1. Na3CrF6 (space group P-31c): r2SCAN+rVV10 (remark: doubtful: it includes the strain energy of another functional's geometry) heat of formation -3.10 eV/atom
2. Ti2GeSiO8 (space group I-4): MACE-MPA-0 (machine-learned potential) heat of formation -2.62 eV/atom
3. RhCuAl$_3$ (space group I4mm): DFT-PBEsol heat of formation -0.50 eV/atom
4. Pb7STe6 (space group C2/m): DFT-PBEsol heat of formation -0.39 eV/atom
5. YRu2BP (space group Cmcm): SCAN+rVV10 heat of formation -0.79 eV/atom
6. Hf$_2$ZrSiSe$_8$ (space group P$\bar{4}$2m): hybrid DFT (HSE06) heat of formation -1.03 eV/atom
7. LiRhNiGa (space group F$\bar{4}$3m): DFT (LDA) heat of formation -0.49 eV/atom
8. LaSb (space group F$\bar{4}$3m): SCAN+rVV10 heat of formation -0.81 eV/atom [experimental value: LaSb (NaCl type, Fm-3m): formation enthalpy = -70.8 kcal/mol]
9. Ag5CoAl4 (space group P4/mmm): PET-OMat-S (machine-learned potential) heat of formation 0.08 eV/atom
10. LiAgScAlSe$_4$ (space group Aem2): DFT (r2SCAN) heat of formation -1.15 eV/atom
11. Zn$_5$HgS$_4$Se$_2$ (space group P3m1): DFT-PBEsol heat of formation -0.64 eV/atom
12. Zr2AgNiCu2In2 (space group P-4m2): hybrid DFT (HSE06) (remark: doubtful: it includes the strain energy of another functional's geometry) heat of formation -0.32 eV/atom
13. Ca$_3$Ni$_8$In (space group R3m): DFT (r2SCAN) heat of formation -0.15 eV/atom
14. BaHfPd$_2$Sb$_2$ (space group P$\bar{3}$m1): MS-PBEl heat of formation -0.92 eV/atom
15. Zr$_2$Al$_3$ (space group Cmcm): DFT (LDA) (remark: doubtful: it includes the strain energy of another functional's geometry) heat of formation -0.49 eV/atom [experimental value: Zr2Al3 (orthorhombic Zr2Al3 type (oF40), Fdd2): formation enthalpy = -298 kJ/mol, or -0.6177 eV/atom (298 K, solution calorimetry in liquid Al)]
16. Pd5Au (space group P4/mmm): hybrid DFT (HSE06) heat of formation -0.04 eV/atom
17. Ir$_2$RhS$_8$ (space group P$\bar{1}$): rMS-RPBEl (remark: doubtful: it includes the strain energy of another functional's geometry) heat of formation -0.18 eV/atom
18. CaCo$_2$Sn$_7$ (space group I4/mmm): MACE-MPA-0 (machine-learned potential) heat of formation -0.18 eV/atom
19. Ta$_2$WRu$_4$Co (space group C2/m): DFT-PBEsol heat of formation -0.08 eV/atom
20. RuIrNi$_2$Cu$_8$ (space group I4/mmm): hybrid DFT (HSE06) heat of formation 0.17 eV/atom
21. Cs$_2$FeF$_6$ (space group P$\bar{3}$m1), FM: DFT-PBEsol heat of formation -2.42 eV/atom
22. BeZnGe2N4 (space group Ama2): LAK (remark: doubtful: it includes the strain energy of another functional's geometry) heat of formation -0.41 eV/atom
23. Ni3Li (space group Pmm2): DFT (r2SCAN) heat of formation 0.05 eV/atom
24. V$_6$PdGa (space group Pm$\bar{3}$): DFT (r2SCAN) heat of formation -0.19 eV/atom